Simulation summary

Co2Ni2Cu (R-3m), (10-11) surface, 4.2 Å film
functional: r2SCAN+rVV10
remark: doubtful: it includes the strain energy of another functional's geometry
γ_surf: 2.74 J/m^2

ZnHfSb2 (R3m), (11-20) slab, thickness t = 6.8 Å
functional: DFT (PBE)
mean nearest-neighbour distance: 2.720 Å
slab thickness d between the centres of the outermost atoms: 5.118 Å
minimum distance between any two atoms: 2.618 Å

Ge2SSe (Pmc21), sheet, 1 layer
functional: rev-vdW-DF2
VBM depth below vacuum: 4.81 eV
experiment: Ge2SSe (alloy, Pnma): ionisation energy = 5.6 eV (XPS)

GeSnO4 (Cmmm), (100) slab, thickness t = 6.5 Å
functional: DFT (PBE)
γ_surf: 0.79 J/m^2

ZnCd3S2Se2 (Pm)
functional: DFT (PBE)
remark: doubtful
εs: 11.8

B2 RuAl (Pm-3m)
functional: DFT (PBEsol)
formation energy from the elements: -0.62 eV/atom
experiment: formation enthalpy = -124 kJ/mol, or -0.643 eV per atom (give or take 0.017, by direct synthesis calorimetry)

CdZnTe2 (P3m1), (11-20) surface, 6.8 Å film
functional: PET-OMAD-S (machine-learned potential)
γ_surf: 0.24 J/m^2

SiGe5 (I-4m2)
functional: MACE-MPA-0 (machine-learned potential)
formation energy from the elements: 0.01 eV/atom

pyrite-type SnO2 (Pa-3), (001) surface, 5.1 Å film
functional: DFT (PBEsol)
γ_surf: 1.47 J/m^2

Cu3Sn, (0001) film, ca. 9 Å thick
functional: DFT-LDA
workfunction: 4.86 eV

fluorite-type Al2Cu
functional: PET-OMat-S (machine-learned potential)
volume per atom: 16.0 Å³ per atom
experiment: Al2Cu (I4/mcm): volume = 14.96 Å³/atom (diffraction)

Hf2SSe3 (Pm), sheet, 2L
functional: rev-vdW-DF2
electron affinity: 5.27 eV